DFT results

In₃PAsSb (Imm2), under biaxial strain of +1.5% in the (001) plane by PBEsol+D3 → volume 29.4 A^3/atom
NdSb (I4/mmm) by SevenNet-l3i5 (machine-learned potential) → volume 32.8 A^3/atom [experiment: NdSb (Fm-3m): volume = 31.54 Å³/atom (diffraction)]
Al₅BN₆ (R3), +2.4% uniaxial strain parallel to [0001] by DFT (PBEsol) → volume 9.7 A^3/atom
MoSeS (P3̄m1), under biaxial strain of -0.8% in the (0001) plane by GFN1-xTB (tight binding) (remark: doubtful: it relaxed to a cell whose proportions differ from the given one's by over 8%) → volume 18.7 A^3/atom
Al₂GaInO₆ (R3) by DFT (PBEsol) → volume 9.8 A^3/atom
trigonal Te (P3₁21) by r²SCAN+D3(BJ)-ATM → volume 34.7 A^3/atom [experiment: volume = 33.99 Å³/atom (diffraction)]
B₂NAs (C2/m) by rev-vdW-DF2 → volume 11.0 A^3/atom
AsNbS₄ (P6̄m2) by PBE+D3(BJ) → volume 19.1 A^3/atom